| Formula | Space group | Case | Method | Remark | Result | measured |
|---|---|---|---|---|---|---|
| HfTiO4 | Pmc21 | (110) surface, 10.7 Å film | PBE | - | ionization energy 7.36 eV | - |
| TaNb2Co3Ge2Si | Amm2 | - | PBE | - | spin polarisation near the Fermi level -3.37 %; largest spin moment on one atom 0.429 μB | - |
| Ti4S4TeSe3 | - | sheet | PBE | doubtful: it includes the strain energy of another functional's geometry | energy of mixing from TiSSe and TiSTe as such sheets -0.175 meV/atom | - |
| NbNO | C2/m | - | PBE | - | volume 13.7 Å³ per atom | NbNO (P21/c): volume 10.65 Å³/atom (diffraction) |
| Cs2PtF6 | Fm-3m | V_F (q = 0), 36-site supercell | PW91 | - | net spin moment of the cell 1 μB; largest spin moment on one atom 0.645 μB | - |
| TaNbTe8 | P422 | (100) surface, 13.0 Å film | RPBE | doubtful: it includes the strain energy of another functional's geometry | surface energy -0.06 J/m² | - |
| Ba4Sn3PbS8 | P1 | - | LDA | - | formation energy -1.53 eV per atom | - |
| ScInAlN3 | P3m1 | (11-20) surface, 7.8 Å film | revPBE | doubtful: it includes the strain energy of another functional's geometry | surface energy 1.95 J/m² | - |
| hcp Hf | P6_3/mmc | (10-10) surface plane, 21.9 Å slab | PBEsol | - | density of states within about 0.2 eV of the Fermi level 1.005 states/eV per atom | - |
| ordered Sn0.5Si0.5O2 | Cc | - | SCAN | doubtful: it includes the strain energy of another functional's geometry | formation energy -2.21 eV per atom | - |
| GaAl2PAs2 | I-4m2 | - | PBE+D3(BJ) | - | hole mass (harmonic mean over directions) 0.226 m_e | - |
| ordered Hf0.25Zr0.25Ti0.5GeSi | C222 | - | revTPSS | - | density of states within about 0.4 eV of the Fermi level 0.345 states/eV per atom; energy of mixing from ZrTiGe2Si2 and HfTiGe2Si2 in the F222 structure 0.047 meV/atom | - |
| RbAu4In2 | I4/mcm | - | PBE+D4 | - | density of states within about 0.4 eV of the Fermi level 0.330 states/eV per atom | - |
| δ-HfN | - | V_N (q = 0), 32-atom supercell, Hf-rich conditions | PBEsol | doubtful: it includes the strain energy of another functional's geometry | formation energy -0.29 eV | - |
| PtNiGeSi | P2_1/m | - | PET-OMat-S (machine-learned potential) | - | lowest optical phonon at the zone centre (negative if imaginary) 81.12 cm⁻¹ | - |
| ScVSn2 | Pmn2_1 | (100) surface plane, 6.4 Å slab | r2SCAN | - | work function 3.76 eV | - |
| ordered In0.25Ga0.25Al0.5N | I-4 | (100) surface plane, 9.0 Å slab | r2SCAN | - | mean distance to the nearest neighbour 1.871 Å; distance between the film's outermost nuclei 8.276 Å; shortest distance between two atoms 1.510 Å | - |
| Pd4GeSi3 | Pm | - | PBEsol | - | density 8.139 g/cm³; mean distance to the nearest neighbour 2.439 Å; lattice constant a 5.587 Å; lattice constant b 3.475 Å; lattice constant c 6.122 Å; β of the conventional cell 90.01 ° | - |
| ordered In0.75Al0.25N | P3m1 | (11-20) surface plane, 6.9 Å slab | PBEsol | - | calculated band gap 0.77 eV | - |
| InGaS2 | R3m | sheet, 3 layers | HSE06@PBE | doubtful | ionization energy 6.68 eV | - |
| AlCu | P4/mmm | - | PET-OMat-S (machine-learned potential) | doubtful: the cell and its end members may not have kept one structure | energy of mixing from Cu and Al in the Fm-3m structure -169.3 meV/atom | - |
| ordered CsBr0.25Cl0.75 | Im-3m | - | PET-OMat-S (machine-learned potential) | - | transverse speed of sound in a polycrystal 1.366 km/s; elastic Debye temperature 134.1 K | - |
| willemite-II Si3N4 | - | C_N, sublattice concentration 1/16 | HSE06 | doubtful | calculated widest gap near the Fermi level 2.432 eV; net spin moment of the cell 1 μB | undoped Si3N4 (amorphous): band gap 5.0 eV (approximate value) |
| Ge | - | - | GFN1-xTB (tight binding) | - | density of states within about 0.4 eV of the Fermi level 0.061 states/eV per atom | - |